DFT results

When ramsdellite TiO2 in Pnma is calculated with PBEsol+U, the computed smallest direct gap is 3.059 eV. As measured, TiO2 (anatase, I41/amd) has a smallest direct gap of 3.98 eV (experiment quoted from earlier work).